DFT results

PET-OMAD-S (machine-learned potential) run on ordered In₀.₇₅Ga₀.₂₅P₀.₂₅As₀.₇₅ (Pmm2, no. 25), -2% biaxial strain in the (001) plane finished: atomic volume = 26 Å³ per atom
PBE run on Heusler FeCo2In (Fm-3m), at 6 GPa finished: atomic volume = 13 Å³ per atom [expt.: FeCo2In (Fm-3m) at ambient pressure: volume = 11.67 Å³/atom (diffraction)]
PET-OMAD-S (machine-learned potential) run on Nb₇ZrN₈ (C2/m, no. 12) finished: atomic volume = 11 Å³ per atom
PBEsol run on AlInScN₃ (Imm2, no. 44), +0.8% uniaxial strain along [001] finished: atomic volume = 11 Å³ per atom
MACE-MPA-0 (machine-learned potential) run on ordered ZnGa₀.₅In₁.₅O₄ (R-3m, no. 166) finished: atomic volume = 13 Å³ per atom
rev-vdW-DF2 run on Ba₂SbNbO₆ (Pmm2, no. 25) finished: atomic volume = 15 Å³ per atom
GFN1-xTB (tight binding) run on RuCo2Ni2Si10 (R-3m), +2% biaxial strain in the (0001) plane finished: atomic volume = 15 Å³ per atom
MACE-MPA-0 (machine-learned potential) run on ordered Ba₀.₅Ca₀.₅SnO₃ (P4/mmm, no. 123) finished: atomic volume = 14 Å³ per atom